DFT results

[PET-OMAD-S (machine-learned potential)] NbTaP₂ (space group #156) (remark: without LO-TO splitting): highest phonon wavenumber at q = 0 (without LO–TO splitting) = 427 1/cm
[DFT-LDA] hexagonal gallium phosphide, +1% biaxial strain in the (10-10) plane (remark: without LO-TO splitting): highest phonon wavenumber at q = 0 (without LO–TO splitting) = 369 1/cm [observed: unstrained GaP (F-43m): highest zone-centre phonon = 364.8 cm⁻¹ (far-infrared ellipsometry)]
[rigid-ion Morse (force field)] BaSrO2 (space group R-3m), +1.5% shear strain between [0001] and [11-20] (remark: without LO-TO splitting): highest phonon wavenumber at q = 0 (without LO–TO splitting) = 438 1/cm
[GGA-PBE] germanium nitride (Ge₃N₄) (space group #227), on the lattice of Si3N4 (remark: without LO-TO splitting): highest phonon wavenumber at q = 0 (without LO–TO splitting) = 1068 1/cm
[PET-OMat-S (machine-learned potential)] CuCd₂MgS₄ (space group #156) (remark: without LO-TO splitting): highest phonon wavenumber at q = 0 (without LO–TO splitting) = 342 1/cm
[MACE-MPA-0 (machine-learned potential)] Ba3Hf2SnO9 (space group P-3m1) (remark: without LO-TO splitting): highest phonon wavenumber at q = 0 (without LO–TO splitting) = 729 1/cm
[GGA-PBEsol] Al2Cu (space group I4/mmm) (remark: without LO-TO splitting): highest phonon wavenumber at q = 0 (without LO–TO splitting) = 277 1/cm
[PET-OMAD-S (machine-learned potential)] AgCaAs (space group #189) (remark: without LO-TO splitting): highest phonon wavenumber at q = 0 (without LO–TO splitting) = 231 1/cm
[PET-OMat-S (machine-learned potential)] LaLuAl2O6 (space group I-42m) (remark: without LO-TO splitting): highest phonon wavenumber at q = 0 (without LO–TO splitting) = 743 1/cm
[MACE-MPA-0 (machine-learned potential)] GaTlPAs (space group #25), +1.5% biaxial strain in the (001) plane, other dimensions held (remark: without LO-TO splitting): highest phonon wavenumber at q = 0 (without LO–TO splitting) = 266 1/cm
[GGA-PBEsol] wurtzite indium arsenide (space group #186) (remark: without LO-TO splitting): highest phonon wavenumber at q = 0 (without LO–TO splitting) = 210 1/cm [observed: InAs (P63mc): highest zone-centre phonon = 217.2 cm⁻¹ (nanostructure, 78 K, Raman scattering)]
[PET-OMAD-S+D3(BJ) (machine-learned potential)] alpha-BeI2 (space group Ibam) (remark: without LO-TO splitting): highest phonon wavenumber at q = 0 (without LO–TO splitting) = 499 1/cm
[r2SCAN+rVV10] diamond-cubic germanium (space group #227) (remark: without LO-TO splitting): highest phonon wavenumber at q = 0 (without LO–TO splitting) = 300 1/cm [observed: highest zone-centre phonon = 300.5 cm⁻¹ (diamond cubic, 300 K, micro-Raman spectroscopy)]
[PET-MAD-S 1.6 (machine-learned potential)] Al₂Sc₂BN₅ (space group #160) (remark: without LO-TO splitting): highest phonon wavenumber at q = 0 (without LO–TO splitting) = 1101 1/cm
[r²SCAN] B6P (space group R-3m) (remark: without LO-TO splitting): highest phonon wavenumber at q = 0 (without LO–TO splitting) = 1064 1/cm
[PET-OMat-S (machine-learned potential)] NiCoFe₂ (space group #123) (remark: without LO-TO splitting): highest phonon wavenumber at q = 0 (without LO–TO splitting) = 257 1/cm